r²SCAN run on ordered Ti0.75Hf0.25Al2 [No. 156] finished: electronic density of states near the Fermi level (within about 0.4 eV) = 0.409 states/eV per atom
r²SCAN run on BaCu intermetallic [No. 194] finished: electronic density of states near the Fermi level (within about 0.4 eV) = 0.757 states/eV per atom
TASK run on Co4Ca2B4ON [No. 65], [100] axis strained uniaxially by -1.2% finished: electronic density of states near the Fermi level (within about 0.4 eV) = 0.458 states/eV per atom
r²SCAN-L run on LuMn2Ge2 [Fmmm] finished: electronic density of states near the Fermi level (within about 0.4 eV) = 0.501 states/eV per atom, spin polarisation near the Fermi level = -19.53 %, largest on-site spin moment = 2.196 μ_B [lab value: LuMn2Ge2 (I4/mmm): ordered moment = 2.32 μB (polycrystal, for Mn, 2 K, neutron powder diffraction)]
PBEsol run on TiNb4 [Fmmm] finished: electronic density of states near the Fermi level (within about 0.4 eV) = 1.446 states/eV per atom
r²SCAN+SOC run on La6SbAs3Se2 [No. 5], lattice parameters set to Y6SbAs3Se2 values finished: electronic density of states near the Fermi level (within about 0.4 eV) = 0.293 states/eV per atom
optB86b-vdW run on AuSn2Sb [C2/m] finished: electronic density of states near the Fermi level (within about 0.4 eV) = 0.456 states/eV per atom
PBEsol run on Ba3FeBi2O9 [P-3m1] finished: electronic density of states near the Fermi level (within about 0.4 eV) = 0.192 states/eV per atom, spin polarisation near the Fermi level = -41.73 %, Voigt–Reuss–Hill shear modulus = 62.40 GPa, Hill-averaged Young's modulus = 160.8 GPa, c11 = 208.1 GPa, c12 = 90.34 GPa
r²SCAN run on HfAu4Zn [P-1] finished: electronic density of states near the Fermi level (within about 0.4 eV) = 0.298 states/eV per atom
r²SCAN+SOC run on Au3Sn6BiSb2 (gold tin bismuth antimonide) [No. 12] finished: electronic density of states near the Fermi level (within about 0.4 eV) = 0.433 states/eV per atom
HSE06 run on IrGe (iridium germanide) [No. 194] finished: electronic density of states near the Fermi level (within about 0.4 eV) = 0.301 states/eV per atom, highest zone-center phonon frequency of the computed cell = 232.3 cm-1
HSE06 run on Os2Ca2Si2C [No. 12] finished: electronic density of states near the Fermi level (within about 0.4 eV) = 0.273 states/eV per atom, Voigt–Reuss–Hill shear modulus = 69.67 GPa, Hill-averaged Young's modulus = 171.9 GPa, highest zone-center phonon frequency of the computed cell = 916.3 cm-1, Poisson's ratio from the Hill-averaged bulk and shear moduli = 0.234, longitudinal acoustic velocity (polycrystalline average) = 5.256 km/s
PBEsol run on SrCa3Pt4Ga2 [C2] finished: electronic density of states near the Fermi level (within about 0.4 eV) = 0.435 states/eV per atom, Voigt–Reuss–Hill shear modulus = 37.27 GPa, Hill-averaged Young's modulus = 97.54 GPa, highest zone-center phonon frequency of the computed cell = 229.5 cm-1, ΔE_mix vs. Immm Ca2Pt2Ga and Immm Sr2Pt2Ga = 7.485 meV per atom, Poisson's ratio from the Hill-averaged bulk and shear moduli = 0.309
HSE06 run on LaPtIn3 intermetallic [No. 42] finished: electronic density of states near the Fermi level (within about 0.4 eV) = 0.400 states/eV per atom
MS-PBEl run on Pt2PdB [Imma] finished: electronic density of states near the Fermi level (within about 0.4 eV) = 0.535 states/eV per atom
HSE06 run on PtSn4 [Ccce] finished: electronic density of states near the Fermi level (within about 0.4 eV) = 0.261 states/eV per atom
PBEsol run on Hf3VPt4 [I4mm] finished: electronic density of states near the Fermi level (within about 0.4 eV) = 0.849 states/eV per atom, highest zone-center phonon frequency of the computed cell = 232.5 cm-1
r²SCAN run on LaPbO (lanthanum lead oxide) [No. 129] (remark: doubtful) finished: electronic density of states near the Fermi level (within about 0.4 eV) = 0.280 states/eV per atom
BEEF-vdW run on Zr2PdSi2 (zirconium palladium silicide) [No. 12] finished: electronic density of states near the Fermi level (within about 0.4 eV) = 0.628 states/eV per atom
r²SCAN run on titanium mononitride [No. 194] finished: electronic density of states near the Fermi level (within about 0.4 eV) = 0.439 states/eV per atom
r²SCAN+SOC run on ordered PtAl0.25Ga0.75Ge [No. 215] finished: electronic density of states near the Fermi level (within about 0.4 eV) = 0.339 states/eV per atom, ΔE_mix vs. F-43m PtGaGe and F-43m PtAlGe = -0.560 meV per atom
HSE06 run on Ta2Zr3VN6 (tantalum zirconium vanadium nitride) [No. 187] finished: electronic density of states near the Fermi level (within about 0.4 eV) = 0.320 states/eV per atom
HSE06 run on Rh4NiPtAl6 intermetallic [No. 139] finished: electronic density of states near the Fermi level (within about 0.4 eV) = 0.305 states/eV per atom, highest zone-center phonon frequency of the computed cell = 375.7 cm-1
HSE06 run on Y2PtAl [Amm2] finished: electronic density of states near the Fermi level (within about 0.4 eV) = 0.665 states/eV per atom